Computed values

## BeCdGeO$_{4}$ (I-4, No. 82)
HSE results
calculated E$_{g}$: 4.27 eV

## ordered In$_{2.5}$Ga$_{0.5}$NAs$_{2}$ (Cm, No. 8), -2% (010) biaxial strain
GGA-PBEsol results
calculated E$_{g}$: 0.00 eV

## MgIrCuZn (Pmmm)
HSE results
calculated E$_{g}$: 0.00 eV

## anatase TiO2 (I41/amd), -1% uniaxial strain along [100]
LAK results
calculated E$_{g}$: 2.71 eV
experimental value: unstrained TiO2 (anatase, I41/amd): band gap = 3.26 eV

## tin monotelluride (P6$_{3}$/mmc, No. 194), optimized from the NiAs prototype
r²SCAN results
calculated E$_{g}$: 0.00 eV
experimental value: SnTe (rock salt): band gap = 0.18 eV (300 K, direct)

## Ru-Ir compound Ru$_{7}$Ir (P-6m2, No. 187)
r²SCAN+rVV10 results
calculated E$_{g}$: 0.00 eV

## Pd-Co-Sn compound PdCo$_{2}$Sn$_{4}$ (R-3m, No. 166)
r²SCAN results
calculated E$_{g}$: 0.00 eV

## C$_{4}$H$_{5}$NO$_{3}$ (P2$_{1}$2$_{1}$2$_{1}$, No. 19), at 1 GPa
MS1 results
calculated E$_{g}$: 4.73 eV

## strontium copper oxide (SrCu$_{2}$O$_{2}$) (I4$_{1}$/amd, No. 141)
GGA-PBEsol results
calculated E$_{g}$: 1.76 eV
experimental value: band gap = 3.3 eV (tetragonal, direct)

## delafossite YCuO$_{2}$ (R-3m, No. 166), +2% (0001) biaxial strain
B3LYP results
calculated E$_{g}$: 4.49 eV
experimental value: unstrained YCuO2 (phase not stated): optical gap = 3.5 eV

## ordered Rb$_{1.5}$Cs$_{0.5}$AgBi (Pm, No. 6)
LDA results
calculated E$_{g}$: 0.85 eV

## Nb-Pd compound NbPd$_{2}$ (Immm, No. 71), at 9 GPa
HSE results
calculated E$_{g}$: 0.00 eV

## Cr3Si-type Mo$_{3}$Pt, at 10 GPa
HSE results
calculated E$_{g}$: 0.00 eV
experimental value: Mo3Pt (A15, Pm-3n) at ambient pressure: band gap = 0 eV (a metal, no gap)

## ordered Mg$_{0.5}$Zn$_{0.5}$O (C2/m, No. 12), at 8 GPa
HSE results
calculated E$_{g}$: 4.20 eV
experimental value: Mg0.5Zn0.5O (alloy): band gap = 4.5 eV (film, metastable solid solution)

## La2Ni3MnPb4 (P-4m2)
LDA results
remark: not the ground state
calculated E$_{g}$: 0.00 eV

## CrAu3 (I4/mmm)
HSE results
calculated E$_{g}$: 0.00 eV

## TiPt$_{2}$Se$_{3}$Te$_{3}$ (P31m, No. 157)
r²SCAN+D3(BJ) results
calculated E$_{g}$: 0.21 eV

## SrCuSe2 (Cmcm)
r²SCAN results
calculated E$_{g}$: 0.00 eV

## niobium gallium sulfide (Nb$_{4}$GaS$_{8}$) (F-43m, No. 216)
GGA-PBEsol results
calculated E$_{g}$: 0.00 eV
experimental value: band gap = 0.13 eV (cubic lacunar spinel, single crystal, 300 K, infrared reflectivity)

## MgScNO (Pbcm, No. 57)
HSE results
calculated E$_{g}$: 2.74 eV

## β-indium(II) selenide, at 0.5 GPa
evGW0@PBEsol results
calculated E$_{g}$: 1.22 eV
experimental value: InSe (P63/mmc) at ambient pressure: band gap = 1.34 eV (single crystal, 17 K, optical absorption edge)

## Ba-Pd-Ga compound BaPdGa$_{6}$ (P4/mmm, No. 123)
HSE results
calculated E$_{g}$: 0.00 eV

## Mg4SiGeO8 (F-43m), +0.75% biaxial strain in the (001) plane
HSE12s results
calculated E$_{g}$: 6.31 eV

## Cs2NaTiCl6 (Fm-3m), at 1.5 GPa
GGA-PBEsol results
calculated E$_{g}$: 0.00 eV